## CuCo3PtNi3 [P-4m2]
WC results
net spin moment: 0.9 μB/atom

## In4AsN3 [P-43m]
r2SCANh results
remark: doubtful: the k-mesh, or the interpolation on it, may be too coarse
theoretical energy gap: 0.2 eV

## ZrWGe4 [P2], +1% biaxial strain in the (001) plane
PET-MAD-S 1.6 (machine-learned potential) results
strain energy: 3.141 meV atom⁻¹
mean biaxial stress (tension positive): 3.000 GPa

## GaBNP [P3m1]
GGA-PBEsol results
E_form: -0.5 eV/atom

## ZnTe [F-43m], -1.6% uniaxial strain along [001]
PET-OMAD-S (machine-learned potential) results
volume: 28 Å^3/atom
measured: unstrained ZnTe (F-43m): volume 28.08 Å³/atom (diffraction)

## SnWO5 [Cm]
r²SCAN results
volume: 13 Å^3/atom

## InAl4As4Sb [Imm2], -1.2% uniaxial strain along [100]
TPSS results
theoretical direct gap Eg,dir: 1.126 eV

## IrPt2PdSi4 [Pm], +1.5% uniaxial strain along [001]
MACE-MPA-0 (machine-learned potential) results
strain energy: 1.823 meV atom⁻¹
σ (uniaxial, tension positive): 2.613 GPa

## SnV4Ge5 [Imm2]
PET-OMat-S (machine-learned potential) results
minimum optical phonon frequency ω_min at the Γ point (imaginary modes negative): -36.97 cm^-1

## ZrVSe4 [Pc], -3.6% biaxial strain in the (001) plane
SevenNet-0 (machine-learned potential) results
strain energy: 20.71 meV atom⁻¹
mean biaxial stress (tension positive): -4.242 GPa

## V3O4 [Fd-3m]
GGA-PBEsol results
remark: doubtful: the cells may be in different spin or electronic states, so their differences needn't come from the stated change
minimum first-shell distance around V: 1.866 Å

## Al3P2As [P3m1]
HSE06@PBE results
theoretical direct gap Eg,dir: 3.141 eV

## L12 Cu3Pt
EAM (force field) results
remark: without LO-TO splitting
highest phonon wavenumber at q = 0 (without LO–TO splitting): 272 cm^-1

## VReS3Se [P3m1], on the lattice of WReS3Se
rev-vdW-DF2 results
D(E) averaged from about 0.2 eV below to about 0.2 eV above EF: 0.785 states/eV per atom
spin polarisation near the Fermi level: -8.06 %
largest atomic spin magnetic moment: 0.541 μB

## NbMo2ReS8 [P3m1], -3% biaxial strain in the (0001) plane
rev-vdW-DF2 results
net spin moment: 0.0 μB/atom

## CuAu-ordered GaAlAs2 [P-4m2], +1% biaxial strain in the (001) plane
PET-OMat-S (machine-learned potential) results
volume: 24 Å^3/atom